compound  space group  system  observed  method  remark  result
delafossite copper indium oxide  R-3m  -  -  PET-OMAD-S (machine-learned potential)  -  lattice thermal conductivity at room temperature, averaged over x, y and z 16.50 W m-1 K-1; 300 K lattice thermal conductivity (LTC) transverse to the c axis 13.32 W m-1 K-1; c-axis lattice thermal conductivity at room temperature 22.87 W m-1 K-1; average lattice thermal conductivity of the isotopically pure crystal at room temperature 16.84 W m-1 K-1
Rh3Pt  Pm-3m  -  -  PET-OMAD-S (machine-learned potential)  -  Voigt–Reuss–Hill shear modulus 160.2 GPa; modulus of elasticity (Hill average) 407.8 GPa; maximum phonon frequency at Γ (simulation cell) 225.4 cm^-1; mixing enthalpy (reference states: Pt and Rh, both in space group Fm-3m) -26.48 meV per atom; VRH Poisson's ratio 0.272; polycrystalline longitudinal sound velocity 5.821 km/s
InGaPSb  P4mm  -  -  PBEsol  -  θ_D^el 176.5 K
BaPb2P2  P-3m1  -  -  PET-OMat-S+D3(BJ) (machine-learned potential)  -  E_f -0.34 eV per atom
PbSb2O6-type strontium metaantimonate  P-31m  -  -  PBEsol  -  lowest optical phonon frequency at Γ (imaginary shown as negative) 125.1 cm^-1; lattice thermal conductivity at room temperature, averaged over x, y and z 8.802 W m-1 K-1; 300 K lattice thermal conductivity (LTC) transverse to the c axis 11.08 W m-1 K-1; c-axis lattice thermal conductivity at room temperature 4.254 W m-1 K-1; average lattice thermal conductivity of the isotopically pure crystal at room temperature 8.850 W m-1 K-1
rock salt scandium monosulfide  -  uniaxially strained by +2.25% along [110], zero transverse strain  -  PBE  -  electronic DOS in a window of about ±0.2 eV centered on the Fermi energy 0.560 states/eV per atom; Fermi velocity averaged over the Fermi surface 6.864 10⁵ m/s; direction-averaged Drude plasma frequency 6.357 eV; orientationally averaged ρλ figure of merit 8.862 10⁻¹⁶ Ω m²; ΔE vs. the undeformed cell 4.448 meV per atom; uniaxial stress (tension positive) 3.612 GPa
CaMg2Bi2  P-3m1  at 1 GPa  -  GW (G0W0@PBEsol)  -  calculated direct gap E_g,dir 1.142 eV
ordered RbBr0.5Cl0.5  P4/mmm  -  -  r²SCAN  -  calculated VBM–CBM gap 5.09 eV
TiIrAl  I4mm  -  -  MACE-MPA-0 (machine-learned potential)  -  E_f -0.75 eV per atom
rock salt barium monoxide  -  -  -  PBEsol  -  V/N 20.7 Å^3/atom
ordered W0.5Mo0.5GeSi  P4/mmm  -  -  PBEsol  without LO-TO splitting  top zone-centre optical mode 421 cm^-1
Mo2CGe  P-6m2  -  -  LDA  -  V/N 12.6 Å^3/atom
GaBP2  P3m1  (0001) plane strained biaxially by +3%, remaining dimensions unchanged  -  HSE06@PBE  -  calculated VBM–CBM gap 1.29 eV
Ti2Ga  P6_3/mmc  (0001) in-plane biaxial strain of -3%  unstrained Ti2Ga (P63/mmc): volume = 16.15 Å³/atom (diffraction)  MACE-MPA-0 (machine-learned potential)  -  V/N 15.6 Å^3/atom
cubic potassium bismuthide  -  -  -  LDA (VWN)  doubtful: the gap is so narrow that the bands may be crossed or inverted  calculated direct gap E_g,dir 0.103 eV
cuprite (copper(I) oxide)  -  (001) in-plane biaxial strain of -1.5%  unstrained Cu2O (Pn-3m): volume = 12.97 Å³/atom (diffraction)  SCAN  -  V/N 12.7 Å^3/atom
NbMo  Pm-3m  1/1 SL  -  PBEsol  -  mean free path of electrons at room temperature 15.95 nm
NbIr  P4/mmm  -  volume = 15.67 Å³/atom (diffraction)  PBEsol  -  V/N 15.6 Å^3/atom
rock salt hafnium mononitride  -  +2% [001] uniaxial strain  -  r²SCAN  -  basal-plane resistivity scaling figure of merit (ρ_0λ) 6.529 10⁻¹⁶ Ω m²; out-of-plane (c-axis) ρλ product 6.952 10⁻¹⁶ Ω m²; ΔE vs. the undeformed cell 7.459 meV per atom; uniaxial stress (tension positive) 10.11 GPa
CoAl (cobalt aluminide)  P2_13  -  -  PBE  -  electronic DOS in a window of about ±0.2 eV centered on the Fermi energy 0.805 states/eV per atom
cubic mercuric telluride  F-43m  -  formation enthalpy = -32.2 kJ/mol, or -0.167 eV/atom (cubic, 298 K)  r²SCAN  -  E_f -0.19 eV per atom
fluorite-type AuIn2  -  at a pressure of 8 GPa  AuIn2 (CaF2 type, Fm-3m) at ambient pressure: a = 6.51 Å; AuIn2 (Fm-3m) at ambient pressure: density = 10.3 g/cm³  PBEsol  -  a-axis length 6.346 Å; volumetric mass density 11.09 g/cc; average nearest-neighbor distance ⟨d_NN⟩ 2.748 Å; shortest In–X distance (X in the first shell) 2.748 Å; distance from In to its farthest first-shell neighbor 2.748 Å; relative change in volume ΔV/V_0 -8.383 %
zinc-blende CdTe  F-43m  -2% biaxial strain in the (001) plane  unstrained CdTe (F-43m): volume = 34.01 Å³/atom (diffraction)  PBEsol  -  V/N 33.7 Å^3/atom
GaAl2P2As  I-4m2  -  -  mBJ  -  calculated direct gap E_g,dir 2.493 eV
hexagonal lanthanum oxysulfide  P-3m1  at a pressure of 16 GPa  La2O2S (A-type rare earth oxide, P-3m1): a = 4.051, c = 6.943 Å; La2O2S (P-3m1) at ambient pressure: density = 5730 kg/m³  PBEsol  -  a-axis length 3.879 Å; c-axis lattice parameter 6.564 Å; volumetric mass density 6.637 g/cc; average nearest-neighbor distance ⟨d_NN⟩ 2.433 Å; shortest S–X distance (X in the first shell) 2.874 Å; distance from S to its farthest first-shell neighbor 2.874 Å
Heusler TiRu2Al  Fm-3m  on the lattice of WRu2Al  -  r²SCAN  -  Fermi velocity averaged over the Fermi surface 3.401 10⁵ m/s
AgI (silver(I) iodide)  F-43m  -  volume = 34.31 Å³/atom (diffraction)  PET-OMAD-S+D3(BJ) (machine-learned potential)  -  V/N 32.3 Å^3/atom
ordered YAs0.25P0.75  Pm-3m  -  -  PET-OMAD-S (machine-learned potential)  -  E_f -1.66 eV per atom
MgCNi3  Pm-3m  (001) in-plane biaxial strain of -2%  unstrained MgCNi3 (perovskite, Pm-3m): band gap = 0 eV (a metal, no gap)  PBEsol  -  calculated VBM–CBM gap 0.00 eV
Ba2PdO3  Immm  -  a = 3.836, b = 4.08, c = 13.335 Å (diffraction, on the paper's own axes)  PBEsol  -  volumetric mass density 6.999 g/cc; average nearest-neighbor distance ⟨d_NN⟩ 2.231 Å; a-axis length 3.808 Å; b-axis lattice constant 4.066 Å; c-axis lattice parameter 13.15 Å; average of the 7 shortest interatomic distances from the Ba site 2.739 Å
NiAs-type titanium(II) sulfide  -  -  -  PET-OMAD-S (machine-learned potential)  -  bulk modulus K 138 GPa
GaAlO3  R3m  (0001) in-plane biaxial strain of +1%  -  r2SCAN+D3(BJ)  -  V/N 9.8 Å^3/atom